aluminum antimonide (AlSb) (Pm-3n), (211) face | r2SCAN | specific surface energy: 0.37 J/m2
Be31ZnO32 (P-43m) | r2SCAN | crystal density: 3.19 g/cm³ | decomposition energy ΔE_d (compound minus competing phases): 24 meV/atom | crystal binding energy relative to isolated atoms: 6.20 eV/atom
hafnium oxide (HfO2) (Pa-3) | r2SCAN, harmonic | lowest Γ-point optical phonon frequency (r2SCAN, negative if imaginary): -138 cm⁻¹ | r2SCAN maximum zone-center phonon frequency without the nonanalytic correction: 698 cm⁻¹ | lowest phonon frequency at cell-doubling wave vectors from r2SCAN (negative values denote imaginary modes): -37 cm⁻¹ | frequency of the most unstable phonon mode from r2SCAN (negative, or 0 if all modes are stable): -138 cm⁻¹ | maximum phonon frequency (r2SCAN): 699 cm⁻¹; vs experimental value: HfO2 (P21/c): highest zone-centre phonon = 773 cm⁻¹ (Raman scattering)
Be2NiCo (Pmc2_1) | r2SCAN | total magnetic moment per atom: 0.00 μ_B/atom